- CuGaAl₄Se₈ in P4̄: r2SCAN calculated density 4.36 g/cm^3, energy relative to competing phases 14 meV atom⁻¹, crystal binding energy relative to isolated atoms 3.82 eV atom⁻¹
- L12 MnNi₃: r2SCAN cell volume per atom 11 Å³/atom; vs lab value: volume 11.60 Å³/atom (diffraction)
- hexagonal lanthanum oxysulphide, temperature: 300: PBEsol lattice thermal conductivity along the most conductive direction at room temperature from the Boltzmann transport equation with PBEsol 12.22 W/(m K), directionally averaged isotopically pure lattice thermal conductivity κ_lat at room temperature from the Boltzmann transport equation with the PBEsol functional 11.08 W/(m K), 4ph share of the total scattering rate of heat-carrying phonons in a PBEsol phonon BTE calculation at room temperature 3.7 %, PBEsol BTE phonon MFP at 50% thermal conductivity accumulation at room temperature 74.3 nm, PBEsol lattice thermal conductivity κa at room temperature from the Peierls–Boltzmann equation 12.22 W/(m K), BTE-calculated LTC parallel to the b axis at room temperature using the PBEsol functional 12.22 W/(m K); vs lab value: thermal conductivity 0.05 W/(cm K), or 5 W/(m K) (hexagonal, single crystal)
- Sr(SH)Br in P63mc: r²SCAN+rVV10 E_f -1.6 eV atom⁻¹
- Mg₅NiPt₆ in Immm: r2SCAN calculated density 12.45 g/cm^3, energy relative to competing phases 22 meV atom⁻¹, crystal binding energy relative to isolated atoms 4.71 eV atom⁻¹, D(EF) 0.34 per eV per atom
- Ba₃Lu₄O₉ in R3: Boltzmann equation in r²SCAN wave-like tunneling fraction of the lattice thermal conductivity at room temperature from the Boltzmann transport equation with r2SCAN 33.68 %, max/min LTC anisotropy at room temperature (DFT-r2SCAN + BTE) 1.10, lowest directional κL at room temperature (r2SCAN, phonon BTE) 1.48 W/(m K), r2SCAN average phonon linewidth-to-frequency ratio at room temperature 5.9 %, average κL at room temperature (BTE, r2SCAN) 1.53 W/(m K)
- YAu₃Ga₂ in C2/m: Meep, on r²SCAN extinction ratio of the wire grid at 365 nm 23.7 dB, wire-grid transmittance T at λ = 365 nm 66 %
- gallium sesquitelluride in Cc: HSE06 computed direct band gap 1.58 eV